r2SCAN meta-GGA predicts that the point defect Sn_Ga in In2GaP2As (space group I-4m2, tetragonal) (1 out of 5) has an a of 4.151 Å, a c lattice constant of 17.60 Å, a mean distance between the dopant and its 4 nearest neighbours of 2.625 Å and a relative change in volume per atom of 2.465 %.
DFT (PBEsol) gives the point defect Zn_In in hexagonal GdInO3 (1 out of 6) an a of 6.304 Å, a c lattice constant of 12.18 Å, a mean distance between the dopant and its 5 nearest neighbours of 2.038 Å and a relative change in volume per atom of -1.816 %.
r2SCAN meta-GGA predicts that the point defect Mg_Mo in γ-MoC (space group P-6m2, hexagonal) (1 out of 18) has an a of 2.924 Å, a c lattice constant of 2.810 Å, a mean distance between the dopant and its 6 nearest neighbours of 2.295 Å and a relative change in volume per atom of 0.563 %.
r²SCAN+D3(BJ) gives Ta2Se (space group P4/nmm, tetragonal) an a of 3.366 Å, a c lattice constant of 9.913 Å, a density ρ of 13.03 g/cm3, a mean nearest-neighbor separation of 2.720 Å and a Se–neighbour distance averaged over the 5 closest atoms of 2.701 Å. As measured, it has a = 3.375, c = 9.832 Å (diffraction).